DFT results

CsMg2Zn2As3 in Pmmm by DFT (r2SCAN) => E_form -0.64 eV atom⁻¹
orthorhombic CaSn2Se3 in Immm by SOGGA (remark: doubtful: the gap is so narrow that the bands may be inverted) => directionally averaged hole effective mass (harmonic mean) 0.111 m0
hexagonal KLuTe2 in P63/mmc by DFT-PBEsol => elastic Debye temperature θD 184.4 K
trigonal Co3Ag6Sn2Bi in P3m1 by hybrid DFT (HSE06) => calculated energy band gap 0.00 eV
cubic lutetium polonide (LuPo) in Fm-3m by DFT-PBEsol => volumetric mass density 10.97 g/cc, mean distance to the closest neighbouring atom 3.074 angstrom, lattice parameter along the a axis 6.148 angstrom, Lu-site bond length averaged over the 6 nearest neighbours 3.074 angstrom; vs experiment: a = 6.159 Å (X-ray diffraction)
Hf6AlGa2N3 in C2/m by DFT (r2SCAN) => Hf-site bond length averaged over the 3 nearest neighbours 2.239 angstrom
trigonal Zr3S2Se2Te2 in P3m1 by DFT (LDA) => calculated energy band gap 0.00 eV
tetragonal TiTa2Mo in P42/mmc by rMS-RPBEl => DOS near EF (about ±0.4 eV) 1.314 states/eV per atom
orthorhombic SrCuCrS3 in Cmcm, ↑↑↓ by DFT (r2SCAN) => magnetic moment 0.17 μB/atom
La2YMn4Sn4 in Immm, at 4 GPa by HISS (remark: not the ground state) => magnetic moment 1.59 μB/atom
orthorhombic YTiNi in Pnma, in the ScTiNi lattice by DFT (r2SCAN) => elastic Debye temperature θD 292.6 K
tetragonal AgCu3Zn4 in P4/mmm, +1.5% [001] uniaxial strain by DFT-PBEsol => DOS near EF (about ±0.2 eV) 0.261 states/eV per atom